Benchmark for (S8)3(AsI3) (R3m)

Volume
- lab: 27.84 Å³/atom (diffraction)
- calculated, r2SCAN+rVV10: 27.13 Å³/atom
- calculated, r²SCAN: 29.92 Å³/atom
- calculated, r2SCAN+D4: 27.8 Å³/atom

Band gap
- lab: 2.31 eV
- calculated, HSE: 2.87 eV
- calculated, r²SCAN: 2.25 eV
- calculated, r2SCAN+D4: 2.20 eV
- calculated, r2SCAN+rVV10: 2.18 eV